compound, symmetry, case, method, remark, ionization energy [eV], expt.
Sc2OSeTe, R3m, "(11-20) surface, 5.5 Å film", GGA-PBEsol, -, 5.08, -
HfTiO4, Pc, "(010) surface, 5.0 Å film", GGA-PBE, -, 7.69, -
Sb2Se3, "Pnma, orthorhombic", "freestanding sheet, layer count 2", r2SCAN+D3(BJ), -, 5.13, "Sb2Se3 (orthorhombic, Pbnm setting, Pnma): ionisation energy 5.13 eV ((100) face, XPS valence band edge and secondary electron cut-off)"
Mo2S2SeTe, "Pm, monoclinic", "freestanding sheet, 1L", PBE+D3(BJ), doubtful, 4.82, -
HfSiO4, "P-421m, tetragonal", "(100) slab, 9.0 Å thin film", HSE06 hybrid DFT, -, 8.57, -
Al4N3P, "P3m1, trigonal", "(11-20) slab, 6.5 Å thin film", DFT-LDA, -, 5.00, -
Li9Bi2Sb, "Immm, orthorhombic", "(001) slab, 7.0 Å thin film", optB88-vdW, -, 4.45, -
AlN, F-43m, "(110) surface, 6.2 Å film", WC, -, 5.79, "AlN (P63mc): ionisation energy 9.5 eV (air-exposed epitaxial film, unchanged after sputter and anneal, synchrotron ARUPS)"
Hg2SeTe, "Pmc21, orthorhombic", "(010) slab, 7.7 Å thin film", r2SCAN+D3(BJ), -, 5.08, -
AlTaO4, "C2/m, monoclinic", "(110) slab, 7.2 Å thin film", GGA-PBE, -, 7.20, -
SnSb2Te4, -, "neutral Te vacancy (V_{Te}) (6-fold site) in a sheet, 28-atom supercell", SCAN, doubtful, 4.46, -
2H-MoTe2, -, "freestanding sheet, 1L", GGA-PBEsol, -, 4.94, "MoTe2 (P63/mmc): ionisation energy 4.9 eV ((0001) face, photoemission)"
GeSiCSn, "P3m1, trigonal", "(11-20) slab, 7.4 Å thin film", GGA-PBEsol, -, 4.59, -
Bi4S3Se3, "C2/m, monoclinic", "freestanding sheet, 1L", PBE+D3(BJ), -, 6.05, -
AgInGe2O6, "R-3, rhombohedral", "(11-20) slab, 10.4 Å thin film", AM05, -, 6.78, -
hexagonal La2O2S, P-3m1, "(11-20) surface, 10.2 Å film", r2SCAN meta-GGA, -, 4.32, -